Simulation summary

hexagonal antiperovskite LiBa$_3$N, neutral V$_\text{Li}$ defect, 30-atom simulation cell by DFT (r2SCAN) => mean outward NN displacement Δr around the defect 0.010 Å, maximum host-atom displacement 0.088 Å
Co-Cu compound CoCu in P$\bar{6}$m2, (11$\bar{2}$0) facet, 7.5 Å slab by MACE-MPA-0 (machine-learned potential) => surface formation energy 1.81 J m-2
Rh2O3(II)-type Al$_2$O$_3$ by DFT-PBEsol => volume per atom 8.5 A^3/atom [experimental value: Al2O3 (R-3c): volume = 8.47 Å³/atom (diffraction)]
L21 MnFe$_2$Si (110) surface, 5.8 Å slab by DFT-PBEsol (remark: doubtful) => DOS within ~0.2 eV of E$_F$ 1.176 states/eV per atom, spin polarization around the Fermi energy 43.00 %, maximum local spin moment 2.487 μB
In3Ga3PAs5 in Pmm2 by rSCAN (remark: doubtful: it includes the strain energy of another functional's geometry) => formation enthalpy -0.40 eV atom⁻¹
lonsdaleite-type Sn (0001) surface, slab thickness 11.6 Å, H-passivated by RPBE (remark: doubtful) => E$_{vac}$ − E$_F$ 4.44 eV
half-Heusler ZrCoBi, neutral V$_\text{Bi}$ defect, 24-atom simulation cell, with respect to the elemental phases by MACE-MPA-0 (machine-learned potential) => defect formation enthalpy ΔH$_f$ 3.68 eV
yttrium gallium aluminum nitride YGaAl$_2$N$_4$ in P3m1, neutral V$_\text{N}$ defect (next to 3 Al and 1 Ga), 32-atom simulation cell, with respect to the elemental phases by DFT (LDA) (remark: doubtful: it includes the strain energy of another functional's geometry) => defect formation enthalpy ΔH$_f$ 5.20 eV
Ga$_3$Al$_3$N$_5$P in P3m1, neutral V$_\text{Ga}$ defect (site 1 of 3), 36-atom simulation cell, with respect to the elemental phases by PET-OMAD-S (machine-learned potential) => defect formation enthalpy ΔH$_f$ 4.66 eV
lithium carbide LiC in Immm, (100) facet, 10.9 Å slab by DFT (r2SCAN) => mean distance to the closest neighbouring atom 1.712 Å, shortest interatomic distance 1.250 Å
Rb-Sn compound RbSn$_3$, (0001) slab, roughly 8 Å in thickness, outermost Rb sites occupied by Ba by DFT-PBEsol => E$_{vac}$ − E$_F$ 3.32 eV
TiSiO4 in P321 by DFT-PBE => volumetric mass density 2.028 g/cm3, mean distance to the closest neighbouring atom 1.705 Å, lattice parameter a 5.327 Å, cell length c 9.327 Å, mean Ti–neighbor distance (4 nearest neighbors) 1.815 Å